With optB86b-vdW, we obtain for Ga2GeTe3 (space group #160) a mass per unit volume of 5.44 g/cm^3 and an energy above the convex hull of competing phases of 37 meV per atom.
With r2SCAN+U, we obtain for CrFe2LuO6 (space group #1) a mass per unit volume of 6.83 g/cm^3 and an energy above the convex hull of competing phases of 39 meV per atom.
Calculations on a ZnFeP2(0001) slab (space group #194) with r²SCAN (remark: perhaps lowered by a distortion) yield a surface energy γ of 0.78 J/m^2.
Calculations on WS4 (space group #7) with r2SCAN+rVV10 yield a net magnetization of 0.00 μ_B/atom.
With r²SCAN, we obtain for Mn3V2Ge (space group #164) a mass per unit volume of 6.91 g/cm^3, an energy above the convex hull of competing phases of -34 meV per atom, an E_coh per atom of 4.10 eV/atom and a D(EF) of 0.20 per eV per atom.
With r²SCAN, we obtain for MoTiZn2N4 (space group #194) a mass per unit volume of 5.92 g/cm^3, an energy above the convex hull of competing phases of 207 meV per atom and an E_coh per atom of 4.63 eV/atom.
With r2SCAN+rVV10, we obtain for VMn2Te5 (space group #187) a mass per unit volume of 6.32 g/cm^3, an energy above the convex hull of competing phases of 112 meV per atom, an E_coh per atom of 3.44 eV/atom and a D(EF) of 0.44 per eV per atom.
Calculations on wurtzite BeSe with r2SCAN+rVV10 yield a computed band-gap energy of 3.62 eV. When BeSe (adamantine, F-43m) is measured, the band gap is 4.3 eV (300 K).
With r²SCAN, we obtain for LaAg3Zn5 (space group Pnma) (no spin) a mass per unit volume of 7.92 g/cm^3, an E_coh per atom of 2.38 eV/atom and a D(EF) of 0.468 per eV per atom.
Calculations on Co4Mn2SiAs (space group #11) with r²SCAN yield a V/N of 12.2 Å^3/atom.
With r²SCAN, we obtain for anti-bixbyite Be3N2 a mass per unit volume of 2.74 g/cm^3, an energy above the convex hull of competing phases of -1212 meV per atom and an E_coh per atom of 5.41 eV/atom. Experimentally, it has a density of 2.71 g/cm³ (α, cubic, theoretical).
Calculations on MoVScO7 (space group #14) with r2SCAN+rVV10 yield a mass per unit volume of 3.32 g/cm^3 and an E_coh per atom of 6.23 eV/atom.
Calculations on WTa3TiB5O20 (space group #44) with HSE06 yield a mass per unit volume of 7.37 g/cm^3 and an energy above the convex hull of competing phases of 34 meV per atom.
Calculations on GaOs2Mn5 (space group #115) with r²SCAN yield a V/N of 13.8 Å^3/atom.
Calculations on W2Y2O7 (space group #74) with r2SCAN+U yield a maximum atomic magnetic moment μ_max of 0.96 μB, a net magnetization of 0.17 T and an energetic preference for ferromagnetism over the lowest-lying alternative ordering of -10 meV per magnetic atom.
With r²SCAN, we obtain for YbDy (space group #166) a V/N of 32.3 Å^3/atom.
Calculations on Ba2GeO3 (space group P213) with r²SCAN yield a net magnetization of 0.00 μ_B/atom.
With r²SCAN, we obtain for VNb3TiTe4 (space group #8) a bulk elastic modulus of 62 GPa.
With HSE06+D3, we obtain for Ti3Sb2S8 (space group R-3m) an E_form of -1.01 eV/atom.
With r2SCAN+U+rVV10, we obtain for MoOCl3 (space group #113) (remark: the magnetic order is undecided) a maximum atomic magnetic moment μ_max of 0.42 μB, a net magnetization of 0.00 T and an energetic preference for ferromagnetism over the lowest-lying alternative ordering of 0.0 meV per magnetic atom.
With diffusion Monte Carlo on cohesion (with LDA's fixed nodes, against r2SCAN), we obtain for beta-Si3N4 (space group P63/m) a DMC correction to E_coh of 0.07 eV/atom.
Calculations on LiSbF6 (space group #148) with r²SCAN yield a V/N of 12.7 Å^3/atom.
Calculations on Cs12GaGe4NbS18 (space group #8) with r2SCAN+rVV10 yield an energy above the convex hull of competing phases of 22 meV per atom and an E_coh per atom of 3.76 eV/atom.
With r2SCAN+rVV10, we obtain for SnSc2Se5 (space group #12) a net magnetization of 0.00 μ_B/atom.
Calculations on NbSiO4 (space group P1) with r²SCAN yield an E_form of -2.85 eV/atom.
Calculations on Cs2Te (space group #122) with r2SCAN+rVV10 yield a V/N of 60.7 Å^3/atom.
With r2SCAN+rVV10, we obtain for ZnSb (space group #194) a V/N of 22.0 Å^3/atom. When ZnSb (Pbca) is measured, the volume is 24.41 Å³/atom (diffraction).
Calculations on Sr3GaO2 (space group I4mm) with r²SCAN yield a mass per unit volume of 4.77 g/cm^3, an energy above the convex hull of competing phases of 74 meV per atom, an E_coh per atom of 4.39 eV/atom and a D(EF) of 0.18 per eV per atom.
With HSE06, we obtain for SrMgFe4O8 (space group P21) an E_form of -2.06 eV/atom.
Calculations on TiZr2N4 (space group #38) with r²SCAN yield a net magnetization of 0.00 μ_B/atom.
With HSE06, we obtain for CdFe2Te4 (space group I-4) a computed minimum direct band gap of 1.51 eV, a computed band gap including spin-orbit coupling of 1.26 eV, a mass per unit volume of 5.37 g/cm^3 and an energy above the convex hull of competing phases of 161 meV per atom.
Calculations on CuTa4C (space group #164) with r²SCAN yield an E_form of -0.13 eV/atom.